crystal; space group; case; functional; remark; result; experiment
MgYCo₄; F-43m; -; WC; -; "density of states within about 0.4 eV of the Fermi level 1.171 states/eV per atom; spin polarisation near the Fermi level -61.11 %; largest spin moment on one atom 1.333 μB"; ordered moment = 1 μB (for Co, spontaneous magnetization per Co atom)
Ta₅CN₄; P-6m2; neutral C vacancy (V_C), 40-atom simulation cell; r2SCAN-L; -; density of states within about 0.4 eV of the Fermi level 0.246 states/eV per atom; -
CaPb₂SnTe₄; P2/m; Al dopant on a Sn site (Al_Sn), on 1 of 4 sublattice sites; HSE06; -; "calculated widest gap near the Fermi level 0.356 eV; calculated gap between filled and empty levels 0.000 eV"; -
Ba₂Mg₄Sn₃Sb; P-4m2; Ge dopant on a Sb site (Ge_Sb), on 1 of 4 sublattice sites; r2SCAN; -; substitution energy 0.65 eV; -
Pb₃Zr₂SnO₉; Cm; -; AM05; doubtful; hole mass (harmonic mean over directions) 1.021 m_e; -
φ-AgIn₂; I4/mcm; Al dopant on an In site (Al_In), on 1 of 16 sublattice sites; LDA; doubtful: it includes the strain energy of another functional's geometry; substitution energy 0.22 eV; -
NbGeTe4; Cmc21; sheet, 2 layers; rVV10; -; density of states within about 0.2 eV of the Fermi level 0.517 states/eV per atom; -
Zr₂TiS₆; P-3m1; neutral Zr vacancy (V_Zr), supercell size: 36 atoms, reference: pure elements; BEEF-vdW; doubtful: it includes the strain energy of another functional's geometry; formation energy 8.75 eV; -